| compound | space group | system | experiment | theory | remark | result |
|---|---|---|---|---|---|---|
| AgHgF<sub>5</sub> | Immm | - | - | r²SCAN | - | formation energy -1.31 eV atom⁻¹ |
| Hf2V3Rh | R-3m | -0.5% biaxial strain in the (0001) plane | - | HSE | - | average DOS within approximately ±0.2 eV of the Fermi level 0.294 states/eV per atom; strain energy per atom 0.750 meV per atom; mean in-plane stress (negative in compression) -1.411 GPa |
| WRu<sub>2</sub>Co | Pmm2 | lattice parameters set to NbRu<sub>2</sub>Co values | - | GGA-PBEsol | - | average DOS within approximately ±0.2 eV of the Fermi level 0.853 states/eV per atom |
| L12 TiAl3 | Pm-3m | - | TiAl3 (I4/mmm): bulk modulus = 97 GPa (ultrasonic pulse echo) | HSE | - | B<sub>0</sub> 115 GPa |
| HfVS<sub>4</sub> | P-3m1 | - | - | r²SCAN+D3(BJ)-ATM | - | average DOS within approximately ±0.2 eV of the Fermi level 0.287 states/eV per atom; spin polarisation near the Fermi level 91.70 %; max. atomic spin moment m<sub>s</sub> 1.177 μ_B; orbital magnetic moment μ<sub>L</sub> of the most magnetic species -0.016 μ_B |
| NaAgTa<sub>2</sub>N<sub>4</sub> | P1 | - | - | GGA-PBEsol | - | harmonic average of the effective mass of holes over crystal directions 1.246 mₑ |
| LuZnGe | P6<sub>3</sub>/mmc | - | - | HSE | doubtful: it relaxed to a cell whose proportions differ from the given one's by over 8% | lowest q = 0 optical phonon frequency ν<sub>opt</sub> (minus sign if imaginary) 54.23 cm-1 |
| Ti<sub>2</sub>W<sub>5</sub> | Fmmm | biaxial ε<sub>∥</sub> = -2.25%, (001) plane | - | GGA-PBEsol | - | average DOS within approximately ±0.2 eV of the Fermi level 0.894 states/eV per atom; strain energy per atom 23.59 meV per atom; mean in-plane stress (negative in compression) -10.94 GPa |
| SrCuO<sub>6</sub>I | P-31m | - | - | MACE-MPA-0 (machine-learned potential) | - | formation energy -0.88 eV atom⁻¹ |
| Al<sub>3</sub>PBi<sub>2</sub> | P4/mmm | - | - | HISS | - | average DOS within approximately ±0.2 eV of the Fermi level 0.348 states/eV per atom |
| NiPtIr<sub>12</sub> | P-1 | - | - | N12 | - | average DOS within approximately ±0.4 eV of the Fermi level 1.126 states/eV per atom |
| Au<sub>2</sub>Cu<sub>2</sub>O<sub>3</sub> | I4<sub>1</sub>/amd | lattice parameters set to Ag<sub>2</sub>Cu<sub>2</sub>O<sub>3</sub> values | - | GGA-PBEsol | - | spin polarisation near the Fermi level 4.45 % |
| Mo3RuCN | Imm2 | -1% uniaxial strain along [100] | - | GGA-PBEsol | - | strain energy per atom 2.079 meV per atom; tension-positive uniaxial stress -5.399 GPa |
| hexagonal chromium heminitride | - | at 8 GPa | - | TASK | - | average DOS within approximately ±0.2 eV of the Fermi level 0.962 states/eV per atom |
| TiNiC<sub>2</sub> | P4/nmm | - | - | HSE | - | formation energy -0.18 eV atom⁻¹ |
| MgCdZn4Te6 | P3m1 | - | - | HSE | - | formation energy -0.66 eV atom⁻¹ |
| TlGaSeTe | R3m | - | - | r²SCAN+D3(BJ) | - | lowest q = 0 optical phonon frequency ν<sub>opt</sub> (minus sign if imaginary) 15.24 cm-1 |
| IrSn2 | Fm-3m | +0.8% biaxial strain in the (001) plane | - | GGA-PBEsol | - | average DOS within approximately ±0.2 eV of the Fermi level 0.437 states/eV per atom; average Fermi velocity 7.522 10⁵ m/s; strain energy per atom 1.088 meV per atom; mean in-plane stress (negative in compression) 1.325 GPa |
| YGaH6 | Fm-3m | - | - | GGA-PBEsol | - | B<sub>0</sub> 45 GPa |
| Cs<sub>2</sub>ReF<sub>2</sub>I<sub>4</sub> | I4/mmm | - | - | r²SCAN | - | density ρ 4.596 g/cm3; average distance from each atom to its closest neighbor 2.756 Å |
| silicon(IV) chloride | I-43m | at 0.5 GPa | - | rVV10 | - | m<sub>e</sub>* 0.71 mₑ |
| Y<sub>2</sub>ScIrGa<sub>3</sub>Sn<sub>2</sub> | Amm2 | - | - | HSE | - | formation energy -0.82 eV atom⁻¹ |
| Ta4RuAu | P4/mmm | - | - | AM05 | - | average DOS within approximately ±0.2 eV of the Fermi level 1.016 states/eV per atom |
| CuSiBiS | R3m | - | - | GGA-PBEsol | - | atomic volume 22.5 Å3/atom |
| AlInSe3 | R3m | - | - | vdW-DF | - | atomic volume 27.9 Å3/atom |
| SnSiO<sub>4</sub> | Cmmm | - | - | GGA-PBEsol | - | atomic volume 10.0 Å3/atom |
| RhNiCu<sub>2</sub>Al<sub>4</sub> | Imma | - | - | GGA-PBEsol | - | B<sub>0</sub> 160 GPa |
| AlGaNb2O8 | Cm | +0.5% uniaxial strain along [001] | - | r²SCAN | - | lattice constant a 12.30 Å; unit-cell parameter b 3.781 Å; unit-cell parameter c 6.589 Å; density ρ 4.676 g/cm3; average distance from each atom to its closest neighbor 1.874 Å; shortest O–neighbor distance in the first coordination shell 1.795 Å |
| Sc<sub>4</sub>ZnAuAg<sub>6</sub> | I4mm | - | - | r²SCAN+rVV10+SOC | - | atomic volume 18.0 Å3/atom |
| Ca2Ag4Zn3Ga | P-4m2 | - | - | DFT-LDA | doubtful: it includes the strain energy of another functional's geometry | formation energy -0.20 eV atom⁻¹ |
| AgCu<sub>4</sub>CoSn<sub>2</sub> | Pmm2 | +2% equibiaxial strain in (010), other strain components zero | - | SevenNet-l3i5 (machine-learned potential) | - | strain energy per atom 8.530 meV per atom; mean in-plane stress (negative in compression) 4.338 GPa |
| TaMnPd<sub>2</sub> | I4/mmm | - | - | BEEF-vdW | not the ground state | theoretical energy band gap 0.00 eV |